First-principles data

Formula & Symmetry & System & Functional & Remark & Result & lab value \\
\hline
La3SnO2 & I4/mmm & neutral La interstitial, 30-atom cell, from the pure elements & DFT-r2SCAN & - & defect formation enthalpy ΔH$_{f}$ 3.40 eV & - \\
L10 NiPt & P4/mmm, no. 123 & - & MS-B86bl & doubtful: the cells may be in different spin or electronic states, so their differences needn't come from the stated change & average DOS within approximately ±0.4 eV of the Fermi level 1.059 states/eV per atom; DOS spin polarization near E$_{F}$ -40.40 %; maximum atom-resolved spin moment 0.870 Bohr magnetons & Ni0.5Pt0.5 (alloy, Fm-3m): ordered moment 0.28 μB (for Ni, magnetic diffuse neutron scattering) \\